Volume: calculated and measured

Bi3O4Br (Pnna): calculated: r2SCAN 19.85 Å³/atom | measured: 19.23 Å³/atom (diffraction)
MgAlBO4 (Pnma): calculated: PBE0 8.63 Å³/atom; r2SCAN+rVV10 8.59 Å³/atom; the RPA on the volume (on r2SCAN's orbitals) 8.68 Å³/atom; HSE06 8.63 Å³/atom; r2SCAN 8.65 Å³/atom | measured: 8.66 Å³/atom (diffraction)
NaH2AsO4·H2O (P21/m): calculated: SevenNet-0+D3(BJ) (machine-learned potential) 10.36 Å³/atom; r2SCAN+rVV10 10.03 Å³/atom; PBEsol 10.3 Å³/atom | measured: 10.66 Å³/atom (diffraction)
K8ZnTl10 (P4/nnc): calculated: r2SCAN 38.87 Å³/atom | measured: 38.84 Å³/atom (296 K, diffraction)
NaIn(TeO3)2 (Pbca): calculated: PBEsol 14.83 Å³/atom; PBE 15.76 Å³/atom; r2SCAN 15.12 Å³/atom; HSE06 15.21 Å³/atom; PBE0 15.19 Å³/atom | measured: 14.96 Å³/atom (298 K, diffraction)
C5H4NO3PSn (P21/c): calculated: r2SCAN+rVV10 12.31 Å³/atom | measured: 12.43 Å³/atom (110 K, diffraction)
MnN4H8Cl2 (C2/m): calculated: r2SCAN+rVV10 9.62 Å³/atom | measured: 10.02 Å³/atom (diffraction)
double perovskite Ba2EuSbO6: calculated: PBE 15.85 Å³/atom; HSE06 15.29 Å³/atom; revPBE+D3 15.55 Å³/atom; BLYP 16.39 Å³/atom; r2SCAN 15.43 Å³/atom | measured: 15.29 Å³/atom (diffraction)
ThAl2 (P6/mmm): calculated: PBEsol 22.79 Å³/atom; LDA 22.35 Å³/atom; r2SCAN+rVV10 23.27 Å³/atom; SevenNet-l3i5 (machine-learned potential) 23.43 Å³/atom; r2SCAN 23.45 Å³/atom | measured: 23.13 Å³/atom (diffraction)
C15b AuBe5: calculated: PBEsol 9.336 Å³/atom; CHGNet 0.3.0 (machine-learned potential) 9.633 Å³/atom; r2SCAN 9.45 Å³/atom; PBE 9.491 Å³/atom; BLYP 9.432 Å³/atom | measured: 9.44 Å³/atom (diffraction)
C28H16N2 (C2/c): calculated: r2SCAN+D4 10.04 Å³/atom; r2SCAN+D3(BJ) 9.94 Å³/atom; LDA 9.312 Å³/atom; r2SCAN+D3(BJ)-ATM 10.07 Å³/atom; rVV10 9.982 Å³/atom | measured: 10.38 Å³/atom (190 K, diffraction)
Rb3Cu2Cl7 (Ccce): calculated: r2SCAN+U+rVV10 26.03 Å³/atom; HSE06 28.3 Å³/atom; r2SCAN+rVV10 25.8 Å³/atom | measured: 26.95 Å³/atom (diffraction)